[DFT (LDA)] α-tin monoxide (P4/nmm), applied [001]–[110] shear of +1.2% (remark: doubtful: the gap is so narrow that the bands may be crossed or inverted): calculated Eg (direct) = 1.940 eV [experiment: unstrained SnO (P4/nmm): smallest direct gap 2.27 eV]
[PET-OMat-S (machine-learned potential)] CaGe2 (calcium digermanide) (P42/mnm): formation energy from the elements = 0.06 eV atom⁻¹
[SevenNet-0 (machine-learned potential)] CsNa2As (R3m): G_Hill = 7.46 GPa, Young's modulus E in the Hill approximation = 18.42 GPa, C11 = 31.26 GPa, C12 = 7.94 GPa, C13 = 5.75 GPa, C33 = 12.83 GPa
[DFT-PBEsol] SrMg6Zn4 (P-6m2): formation energy from the elements = -0.12 eV atom⁻¹
[DFT-r2SCAN] Ta3Si4Ge2 (C2): formation energy from the elements = -0.34 eV atom⁻¹
[DFT-r2SCAN] Mg2Al (Pnma): density ρ = 2.064 g/cm³, ⟨dNN⟩ = 2.908 Å, lattice parameter a = 7.625 Å, cell length b = 3.055 Å, lattice parameter c = 10.45 Å, shortest Al nearest-neighbor distance = 2.874 Å
[rVV10] n-decane (C10H22): calculated bandgap = 6.45 eV
[DFT-PBEsol] Ti3Ni4 (R-3), at 6 GPa: atomic volume = 12.3 Å³ per atom [experiment: Ti3Ni4 (R-3) at ambient pressure: volume 13.23 Å³/atom (diffraction)]
[PBEsol+D3(BJ)] wurtzite cadmium sulfide (P63mc), uniaxially strained by -0.5% along [1-100]: hole effective mass mh* harmonically averaged over directions = 0.310 m_e [experiment: unstrained CdS (P63mc): hole mass 0.8 m_e (density-of-states)]
[HSE06+D3(BJ)] C11H6ClO3P (P-1), at 4.5 GPa: calculated bandgap = 2.96 eV
[PET-OMAD-S (machine-learned potential)] Cu2InGaS4 (I-42m): minimum optical phonon frequency ω_min at the Γ point (imaginary modes negative) = 68.67 1/cm
[DFT (LDA)] Na2HCl (P4/mmm): minimum optical phonon frequency ω_min at the Γ point (imaginary modes negative) = -57.75 1/cm
[DFT-HSE06] Ga2SeSTe (Cc): calculated Eg (direct) = 2.874 eV, median optical transition energy E_med = 6.000 eV
[PET-OMat-S (machine-learned potential)] Co4PtCu (P-6) (remark: without LO-TO splitting): ω_max(Γ) = 252 1/cm
[DFT-PBEsol] ZrCuAl (Imma): B0 = 130 GPa
[DFT-PBEsol] W5MoN6 (P3m1), +2% (0001) biaxial strain: D(E) averaged from about 0.4 eV below to about 0.4 eV above EF = 0.692 states/eV per atom, E(ε) − E(0) = 12.15 meV/atom, mean in-plane stress σ∥ (positive = tensile) = 7.988 GPa
[PET-OMat-S (machine-learned potential)] NiCo2Pd (P3m1): formation energy from the elements = 0.06 eV atom⁻¹
[rev-vdW-DF2] AlInSi2O6 (P312): minimum optical phonon frequency ω_min at the Γ point (imaginary modes negative) = 89.05 1/cm
[DFT-r2SCAN] In (indium) (R-3m): atomic volume = 26.3 Å³ per atom [experiment: In (I4/mmm): volume 25.49 Å³/atom (diffraction)]
[r²SCAN+rVV10] Fe3As2O8 (P-1): magnetic moment per atom = 0.92 Bohr magnetons per atom
[DFT-r2SCAN] Ta7Co (Pm-3): density ρ = 15.88 g/cm³, ⟨dNN⟩ = 2.638 Å, lattice parameter a = 5.176 Å, average distance from the Co site to its 12 nearest neighbors = 2.885 Å
[DFT (LDA)] Mo2TiS6 (P-31m), at the lattice parameters of Hf2TiS6: calculated bandgap = 0.00 eV
[DFT-HSE06] CsFeI3 (P63/mmc), ferromagnetic (0001) sheets with alternating magnetization: calculated Eg (direct) = 3.365 eV, max. atomic spin moment ms = 3.689 Bohr magnetons, energy relative to the ferromagnetically initialized state = -15.61 meV per Fe atom
[DFT-r2SCAN] Y5CoHg4 (P4/mmm): atomic volume = 24.3 Å³ per atom
[PET-OMAD-S (machine-learned potential)] HgZn3S4 (Amm2), Ima2 ordering: total-energy difference E − E(ordered P-43m) = 7.622 meV/atom
[PET-OMat-S (machine-learned potential)] Ti5Ir3Ga2 (P3m1): atomic volume = 15.8 Å³ per atom
[MVS] Mn3Si (trimanganese silicide) (Fm-3m), -0.5% (001) biaxial strain: magnetic moment per atom = 1.75 Bohr magnetons per atom
[DFT-r2SCAN] CePdSi (P63/mmc): density ρ = 7.406 g/cm³, ⟨dNN⟩ = 2.692 Å, lattice parameter a = 4.273 Å, lattice parameter c = 7.788 Å, average distance from the Pd site to its 3 nearest neighbors = 2.467 Å
[DFT-HSE06] SnPbSSe (P2/m) (remark: doubtful: it includes the strain energy of another functional's geometry): formation energy from the elements = -0.45 eV atom⁻¹
[PBEsol+SOC] CoCu3Al (I4mm): magnetic moment per atom = 0.25 Bohr magnetons per atom
[PBEsol+DMFT] TaPt2Pd (Pmmn), -1.6% (001) biaxial strain: long-time d-shell moment in the paramagnet (maximum over sites) = 0.000 Bohr magnetons, max. instantaneous d moment = 0.790 Bohr magnetons, quasiparticle mass enhancement factor m*/mb = 1.010
[DFT-r2SCAN] NaAg2AlH6 (Fm-3m): formation energy from the elements = 0.34 eV atom⁻¹